Computed values

Compound, Space group, Case, Functional, Remark, Electron affinity [eV], expt.
SnGeBi4Te8, "C2/m, no. 12", "freestanding sheet, 1L", PW91, -, 4.0, -
β-Sn3N4, "P63/m, no. 176", "(0001) facet, 5.2 Å thick", r²SCAN, -, 5.6, -
In3P2As, "P3m1, no. 156", "(11-20) facet, 8.3 Å thick", PBEsol, -, 3.8, -
In2AlAs2Sb, "Imm2, no. 44", "(100) facet, 6.5 Å thick", r²SCAN, -, 4.6, -
WSeS, C2/m, "sheet, 2 layers", PBE+D3(BJ), -, 3.8, -
InSb, -, "(110)-oriented film, ~14 Å thick, outermost Sb replaced by P", LDA, -, 4.6, -
alpha-SnSe, Pnma, "sheet, 4 layers", rev-vdW-DF2, -, 3.9, "SnSe (orthorhombic (GeS-type, Pnma)): electron affinity 4.03 eV ((100) face, photoemission plus optical absorption)"
rock-salt PbTe, "Fm-3m, no. 225", "(001) facet, 16.1 Å thick", optB88-vdW, -, 4.0, "PbTe (cubic, Fm-3m): electron affinity 4.6 eV (298 K)"
FePdSi2, P21, "(001) surface, 4.7 Å film", LDA, doubtful, 4.8, -
Pb4SnSeTe4, "R3m, no. 160", "(11-20) facet, 4.5 Å thick", PBEsol, -, 3.7, -
Ge3Si, P63mc, "(10-10) surface, 3.5 Å film, hydrogen-capped", HSE06@PBE, -, 3.0, -
hexagonal-diamond Ge, -, "(11-20) facet, 8.0-Å-thick slab passivated with hydrogen", PBEsol, -, 3.3, -